AgBiO2 (space group C2/m) by DFT-PBEsol -> volume 18.0 Å³/atom
TiCuAl (space group Imma) by hybrid DFT (HSE06) -> volume 14.6 Å³/atom
beryllium oxide (space group P63/m, hexagonal), at a pressure of 4.5 GPa by PET-OMat-S+D3(BJ) (machine-learned potential) -> volume 7.9 Å³/atom; vs lab value: BeO (P63mc) at ambient pressure: volume 6.90 Å³/atom (diffraction)
2H-AuAlO2 by r2SCAN-L -> volume 11.3 Å³/atom